Calculated properties

rhombohedral In₂Ag₃Cu₃ in R3̄m, superlattice with a 1 + 1 repeat
functional: r²SCAN
calculated electronic band gap: 0.0 eV

Hf2Pd2Ni2ZnGa in P-4m2, 1 + 1 superlattice
functional: OFR2
calculated electronic band gap: 0.0 eV

monoclinic SnGaAu₂Ba₂ in P2₁/c, superlattice with a 2 + 2 repeat
functional: HISS
calculated electronic band gap: 0.0 eV

UCuP2 in P4/nmm
functional: HSE
calculated electronic band gap: 0.0 eV

Co₂AsTe₂, 2D form, bilayer, 180° twist, Te on top of Te
functional: HISS+SOC
calculated electronic band gap: 0.0 eV

orthorhombic YMg₂SiGe in Cmmm, superlattice with a 1 + 1 repeat
functional: HSE
calculated electronic band gap: 0.0 eV

rocksalt mercury(II) selenide
functional: HSE
calculated electronic band gap: 0.0 eV
experimental value: HgSe (F-43m): band gap = 0.0 eV (zero-gap material)

orthorhombic PtPdMo in Cmme, superlattice with a 2 + 2 repeat
functional: GGA-PBEsol
calculated electronic band gap: 0.0 eV

tetragonal Cu₆PdLi in P4/mmm, superlattice with a 1 + 1 repeat
functional: HSE
calculated electronic band gap: 0.0 eV

tetragonal Ca₆SiGeO₂ in P4/mmm, superlattice with a 1 + 1 repeat
functional: MS1
calculated electronic band gap: 0.4 eV
experimental value: Ca6SiGeO2 (alloy, Pnma): band gap = 0.84 eV (diffuse reflectance)

trigonal SnSeS in P3m1, superlattice with a 4 + 4 repeat
functional: HSE06+D3
calculated electronic band gap: 1.3 eV
experimental value: SnSeS (alloy, P-3m1): band gap = 1.59 eV (nanostructure, diffuse reflectance)

monoclinic AlAu in P2₁/m
functional: GGA-PBEsol
calculated electronic band gap: 0.0 eV
experimental value: band gap = 0 eV (monoclinic B31, metallic, no gap)

GeS2 in I-42d
functional: HSE
calculated electronic band gap: 3.8 eV
experimental value: GeS2 (phase not stated): band gap = 3.4 eV

hexagonal InAlV₄C₂ in P6̄m2, superlattice with a 1 + 1 repeat
functional: r²SCAN
calculated electronic band gap: 0.0 eV

monoclinic Mn₈Co₂PtFe in Pm
functional: PBEsol+DMFT
calculated electronic band gap: 0.0 eV

WNbS4 in P-6m2
functional: rev-vdW-DF2
calculated electronic band gap: 0.0 eV